Computed values

PBE predicts that SmRu2 [R-3m] has a volume of 18.4 Å^3/atom. In experiments on SmRu2 (Fd-3m), the volume is 18.15 Å³/atom (diffraction).

r2SCAN+U gives Mg2CoMnO4 [P2] a formation energy per atom of -2.31 eV atom⁻¹.

r2SCAN predicts that ThCr2Si2-type BaRh2As2 [I4/mmm] has a shear modulus of 41 GPa and a Young's modulus E of 106 GPa.

r2SCAN gives niobium arsenide (NbAs) [I4_1md] a volume of 17.6 Å^3/atom. When it is measured, the volume is 17.39 Å³/atom (diffraction).

r2SCAN+rVV10 gives the rubidium thallium vanadium oxide RbTl2VO4 [P2_1/m] a total magnetic moment per atom of 0.00 μB/atom.

r2SCAN predicts that the titanium molybdenum rhenium boride TiMoReB6 [R3m] (NM calculation) has a computed band gap of 0.00 eV.

HSE06 predicts that the strontium beryllium fluoride SrBe2F6 [P2] has a volume of 12.8 Å^3/atom.

PBE predicts that the potassium vanadium oxide K3V5O10 [P1] has a volume of 12.9 Å^3/atom.

PBE predicts that CsNiI3 [P63/mmc] has a total magnetic moment per atom of 0.00 μB/atom.

r2SCAN predicts that K2COS2·2H2O [C2] has a density ρ of 1.78 g/cm3, an energy relative to competing phases of 61 meV per atom and a cohesive energy of the solid of 3.82 eV atom⁻¹.

HSE06 gives the potassium sodium copper phosphide KNa2Cu3P2 [R-3m] a computed direct band gap of 1.35 eV.

HSE06 gives PbV3O6(PO4) [Pna2_1] a formation energy per atom of -2.34 eV atom⁻¹.

r2SCAN+rVV10 gives UNbO4(OH)2 [P21/c] a total magnetic moment per atom of 0.00 μB/atom.

r2SCANh gives Cs2GeIF5 [P-6] a formation energy per atom of -2.63 eV atom⁻¹.

r2SCAN gives the ytterbium osmium silicide YbOsSi2 [Cmcm] a density ρ of 9.80 g/cm3, an energy relative to competing phases of 135 meV per atom, a cohesive energy of the solid of 5.44 eV atom⁻¹ and a density of states at the Fermi level of 0.64 per eV per atom.

r2SCAN gives TiVAl2 intermetallic [P4/mmm] a volume of 15.0 Å^3/atom.

the learned potential PET-OMATPES, at its own relaxed structure and not DFT's predicts that Na2CrS2 [Cmc21] has a MLIP-relaxed volume of 20.65 Å^3/atom, a ML-potential energy of formation for structures optimised with the same potential of -1.144 eV atom⁻¹ and a ΔE_MLIP vs. competing phases (all phases MLIP-relaxed) of 70 meV per atom.

PBE gives the dysprosium platinum antimonide DyPtSb [F-43m] a volume of 24.1 Å^3/atom.

r2SCAN+U predicts that BiFe3O3(TeO3)3 [R3c] has a total magnetic moment per atom of 0.00 μB/atom.

HSE06 gives the barium silver sulfide BaAg2S2 [P-3m1] a computed direct band gap of 1.96 eV.

PBE gives the radium boride RaB6 [Pm-3m] (NM calculation) a volume of 11.5 Å^3/atom.

r2SCAN+U gives the vanadium technetium oxide VTcO4 [Pc] a density ρ of 5.69 g/cm3.

r2SCAN gives Mn3Cu3AsP2 [P-62m] a total magnetic moment per atom of 0.55 μB/atom.

r2SCAN predicts that the copper niobium nitride CuNbN2 [R-3m] has a volume of 12.4 Å^3/atom.

r2SCAN+D4 gives YSc2Te2Br5 [P-1] a relative mass loss Δm/m0 for the first Br removal step of 4.8 %.

r2SCAN+U+rVV10 predicts that the manganese molybdenum bromide MnMoBr6 [P312] has a density ρ of 4.70 g/cm3, an energy relative to competing phases of 34 meV per atom and a density of states at the Fermi level of 0.50 per eV per atom.

r2SCAN+U predicts that the manganese iron fluoride MnFeF6 [C2/c] has a largest atomic magnetic moment of 4.08 Bohr magnetons, a μ0M of 0.00 T and an energy of the lowest non-ferromagnetic order relative to the ferromagnetic state of -61 meV per magnetic atom.

r2SCAN+U+rVV10 predicts that CsBiMn4Cl6 [F-43m] has a density ρ of 2.76 g/cm3 and an energy relative to competing phases of 159 meV per atom.

HSEsol gives Mg4TeSe3 [I-42m] a computed band gap of 3.21 eV.

PBEsol against the same mixture gives kesterite Na2ZnSnS4 (compare: mixture) a PBEsol decomposition energy ΔE_decomp (compound minus competing-phase mixture) of 42 meV per atom.

HSE06 gives the thallium copper sulfide TlCuS [Pnma] a computed direct band gap of 1.52 eV and a computed SOC-corrected band gap of 1.20 eV.

r2SCAN gives the lanthanum silver titanium oxide LaAgTiO4 [P4/nmm] a formation energy per atom of -2.81 eV atom⁻¹.